* CuGa3P2Se2 (P-4m2): HSE06, with r2SCAN's spin-orbit correction computed cell absorber E_g 1.61 eV
* CuCdGaS₃ (Cm): HSE06, with r2SCAN's spin-orbit correction computed cell absorber E_g 1.46 eV
* antifluorite dimagnesium germanide: HSE06, with r2SCAN's spin-orbit correction computed cell absorber E_g 0.45 eV [lab value: band gap 0.54 eV (antifluorite, 298 K, indirect)]
* ordered Mg₀.₅Zn₀.₅Te (Pmn2₁), light: 450, lifetime: 1, gap: G0W0, bands: semilocal: G0W0 from r2SCAN, with r2SCAN's spin-orbit correction computed cell absorber E_g 2.93 eV
* CdAs₂ (cadmium diarsenide) (I4₁22): HSE06, with r2SCAN's spin-orbit correction computed cell absorber E_g 0.91 eV [lab value: band gap 1.0 eV (298 K)]
* SrSnS₃ (Pnma): HSE06, with r2SCAN's spin-orbit correction computed cell absorber E_g 1.63 eV
* PbP₂S₆ (R3), light: sun, lifetime: 1, gap: G0W0, bands: semilocal: G0W0 from r2SCAN, with r2SCAN's spin-orbit correction computed cell absorber E_g 1.06 eV
* Cu₄TiS₄ (I4̄2m): HSE06, without spin-orbit coupling computed cell absorber E_g 2.40 eV
* Sr5Bi2Te2Se6 (P-3m1), light: sun, lifetime: 1, gap: G0W0, bands: semilocal: G0W0 from r2SCAN, with r2SCAN's spin-orbit correction computed cell absorber E_g 0.69 eV
* CaGeTe₂ (Pm): HSE06, with r2SCAN's spin-orbit correction computed cell absorber E_g 1.15 eV
* Li2Mo3S4 (P1), light: 405, lifetime: 1, gap: G0W0, bands: semilocal: G0W0 from r2SCAN, with r2SCAN's spin-orbit correction computed cell absorber E_g 1.99 eV
* CaBi2O5 (Pbca): HSE06, with r2SCAN's spin-orbit correction computed cell absorber E_g 1.69 eV
* Ag₂S₃ (C2/c), light: 405, lifetime: 1, gap: HSE06, bands: semilocal: HSE06, with r2SCAN's spin-orbit correction (remark: relaxed again to a b axis 11% shorter than its try's) computed cell absorber E_g 2.20 eV
* LiSi₃P₃ (Pmc2₁): HSE06, without spin-orbit coupling computed cell absorber E_g 1.58 eV
* Tl₂HgSnTe₄ (I4̄2m), light: sun, lifetime: 1, gap: HSE06, bands: semilocal, shift: 0.17: HSE06, with r2SCAN's spin-orbit correction and a shift set by hand (remark: with an input set by hand) computed cell absorber E_g 0.85 eV
* Bi₃In₂Se₇I (Pnma): HSE06, with r2SCAN's spin-orbit correction computed cell absorber E_g 1.41 eV
* Cu₂SiTe₃ (Cc): HSE06, with r2SCAN's spin-orbit correction computed cell absorber E_g 0.72 eV
* La₃CuSnSe₇ (P6₃): HSE06, with r2SCAN's spin-orbit correction computed cell absorber E_g 2.18 eV
* Ba₃MoN₄ (Pbca): HSE06, with r2SCAN's spin-orbit correction computed cell absorber E_g 2.80 eV
* TlYTe₄ (P4/nbm): HSE06, with r2SCAN's spin-orbit correction computed cell absorber E_g 0.44 eV
* AuInSe₂ (I4̄2m): HSE06, with r2SCAN's spin-orbit correction computed cell absorber E_g 2.39 eV
* B3 aluminium arsenide: HSE06, with r2SCAN's spin-orbit correction computed cell absorber E_g 2.00 eV [lab value: band gap 2.13 eV (zincblende, 300 K)]
* Cd₄BeTe₅ (I4̄), light: lamp, lifetime: 1, gap: G0W0, bands: semilocal: G0W0 from r2SCAN, with r2SCAN's spin-orbit correction computed cell absorber E_g 1.96 eV
* Li2SnS3 (C2/c): HSE06, with r2SCAN's spin-orbit correction computed cell absorber E_g 2.30 eV [lab value: band gap 2.38 eV]